formula; space group; method; net magnetic moment μ [μ_B/atom]; experiment
SrMg30TiO32; P4/mmm; r²SCAN+U; 0.03; -
K3Sr2WO6; P-1; r²SCAN+U; 0.08; -
MnHfF6; Fm-3m; r²SCAN+U; 0.00; -
TlCr3S5; C2/m; DFT-r2SCAN; 0.00; -
YZr2Co3; P4/mmm; DFT-r2SCAN; 0.39; -
Cs2RbMnCl6; I4/mmm; r²SCAN+U+rVV10; 0.40; -
EuMnH5; Pnma; DFT-r2SCAN; 0.72; -
HfCo4Al3; P4/mmm; DFT-r2SCAN; 0.00; -
PdHfF6; P-31c; DFT-r2SCAN; 0.00; -
CaMgIr4; F-43m; DFT-r2SCAN; 0.15; -
Cu2ZnO3; Pmmn; r²SCAN+U; 0.00; -
La15Ge9O; P63mc; DFT-r2SCAN; 0.11; -
Y2Fe12Co5; R-3m; DFT-r2SCAN; 2.08; -
Gd3Ni8Al; P63/mmc; DFT-r2SCAN; 1.75; -
AgCu2O4; I4_1/a; DFT-r2SCAN; 0.00; -
CsCl-type GdZn; -; DFT-r2SCAN; 3.87; saturation moment per atom 3.68 μB (CsCl-type cubic, 5 K, SQUID magnetometry)
Ba2SrCa6; C2/m; DFT-r2SCAN; 0.13; -
Y4ZrIn5; P4/mmm; DFT-r2SCAN; 0.00; -
Mn6RuPt; P4/mmm; DFT-r2SCAN; 0.94; -
V4Rh4Pt5; I4/m; DFT-r2SCAN; 0.00; -
NaLiIrF6; P-31c; DFT-r2SCAN; 0.11; -
Hf2Fe3Ru; P6_3/mmc; DFT-r2SCAN; 1.03; -
VMoO5; Cm; r²SCAN+U; 0.00; -
KCu(CO3)F; Pmc21; r²SCAN+U; 0.00; -